rhombohedral Sr$_3$SnO (space group R$\bar{3}$m)
functional: r²SCAN+rVV10
volume: 27.3 Å³ per atom

cubic Ru$_2$TaIn (space group Fm$\bar{3}$m)
functional: r²SCAN
volume: 15.8 Å³ per atom

cubic ScCo$_2$As (space group Fm$\bar{3}$m)
functional: r²SCAN
volume: 13.1 Å³ per atom

rhombohedral Sr$_4$PbO$_6$ (space group R$\bar{3}$c)
functional: r²SCAN
volume: 16.1 Å³ per atom

trigonal KSr$_2$ZrCu$_3$Zn (space group P3m1)
functional: r²SCAN+rVV10
volume: 29.9 Å³ per atom

cubic Li$_{12}$SiH$_{16}$ (space group I$\bar{4}$3m)
functional: r²SCAN
volume: 9.0 Å³ per atom

orthorhombic Ti$_3$W$_2$C$_4$N (space group Pmma)
functional: r²SCAN
volume: 10.0 Å³ per atom

hexagonal ZrI$_2$ (space group P6$_3$/mmc)
functional: rev-vdW-DF2
volume: 30.5 Å³ per atom
measured: ZrI2 (P21/m): volume 31.61 Å³/atom (diffraction)